According to PBEsol+DMFT, O1-NiO2 (P-3m1) has a max. long-lived d moment (PM state) of 0.024 Bohr magnetons and an instantaneous d-shell moment (maximum over sites) of 1.212 Bohr magnetons.

At the DFT (r2SCAN) level, ordered Ba0.5Ca0.5As (P-6m2) (+1% [1-100] uniaxial strain) shows a computed band gap of 0.21 eV.

According to DFT (LDA), KCN (Pmmn) has a computed band gap of 4.97 eV.

At the DFT-PBEsol level, Zr3MoSi2 (Fmm2) shows an isotropic aggregate VP of 6.587 km s⁻¹, a S-wave velocity of the polycrystalline material of 3.895 km s⁻¹ and a θD from elastic constants of 495.6 K.

According to DFT-PBEsol, PtGa (P63/mmc) (remark: doubtful) has an avg. Fermi velocity vF of 10.27 10⁵ m/s.

According to DFT (r2SCAN), NbAs (I41md) (-1.2% biaxial strain in the (100) plane) has a volume of 17.4 Å³ per atom. Experimentally, unstrained NbAs (I41md) has a volume of 17.39 Å³/atom (diffraction).

According to DFT (r2SCAN), D022 TaAl3 (I4/mmm) (+0.75% shear strain between [100] and [001]) (remark: without LO-TO splitting) has a maximum zone-center phonon frequency (no LO-TO splitting) of 368 cm-1.

According to evGW@r2SCAN, Cu2ZnSiSe2Te2 (Fmm2) has a computed band gap of 0.79 eV.

According to PET-MAD-S 1.6 (machine-learned potential), Ga7P5Sb2 (R3m) has a volume of 22.5 Å³ per atom.

According to DFT (r2SCAN), Mg2LaHgP3 (P63/mmc) (-1.2% [11-20] uniaxial strain) has a volume of 24.0 Å³ per atom.

At the GW (G₀W₀@HSE06) level, Cd2ZnO3 (Cc) shows a computed band gap of 1.32 eV.

At the DFT (r2SCAN) level, LaPdZn2 (R3m) shows a DOS within ~0.2 eV of EF of 0.644 states/eV per atom and an avg. Fermi velocity vF of 4.171 10⁵ m/s.

At the SevenNet-l3i5 (machine-learned potential) level, chalcopyrite-ordered GaSb0.5As0.5 shows a lowest optical phonon frequency at Γ (imaginary shown as negative) of 68.40 cm-1.

According to HSE06+D3, BClBrI (P21/m) (pressurized to 2 GPa) (remark: without LO-TO splitting) has a maximum zone-center phonon frequency (no LO-TO splitting) of 910 cm-1.

At the DFT (r2SCAN) level, NbW2Mo9 (Immm) (+1.5% (010) biaxial strain, out-of-plane dimension fixed) (remark: without LO-TO splitting) shows a maximum zone-center phonon frequency (no LO-TO splitting) of 257 cm-1.

At the HSE12 level, NaLiBe2Sb2 (P-3m1) shows a computed band gap of 1.55 eV.

At the PET-MAD-S 1.6+D3(BJ) (machine-learned potential) level, 4H-zinc sulphide (P63mc) (+0.5% [0001] uniaxial strain) shows a volume of 19.3 Å³ per atom. Measurements on unstrained ZnS (4-layer polytype, P63mc) find a volume of 19.81 Å³/atom (diffraction).

At the HLE16 level, strontium metasilicate (Pm-3m) (pressurized to 10 GPa) shows an ε∞ (isotropic average) of 3.540, a direction-averaged n(0) of 1.881 and a signed birefringence (nε − nω) of 0.000. In the lab, SrSiO3 (monoclinic) at ambient pressure shows a refractive index of 1.599 (at 589 nm, smaller of two listed indices).

According to DFT (LDA), PNS (I212121) has an E_form of -0.33 eV atom⁻¹.

According to hybrid DFT (HSE06), Sc2TiN (Immm) (on the lattice of Sc2ZrN) has a computed band gap of 0.00 eV.

According to HSE06+D3(BJ), Hf3TaS6Te2 (C2/m) has a DOS within ~0.4 eV of EF of 0.285 states/eV per atom.

According to DFT (LDA), Pb2C (I-4m2) has an E_form of 1.10 eV atom⁻¹.

At the vdW-DF-cx level, Mg2NiN2 (C2/m) (remark: doubtful: it relaxed to a cell whose proportions differ from the given one's by over 8%) shows a volume of 11.9 Å³ per atom.

At the DFT (LDA) level, CaF2-type iron disilicide (biaxially strained by -1% in the (111) plane) shows a volume of 12.3 Å³ per atom. When unstrained FeSi2 (P4/mmm) is measured, the volume is 12.47 Å³/atom (diffraction).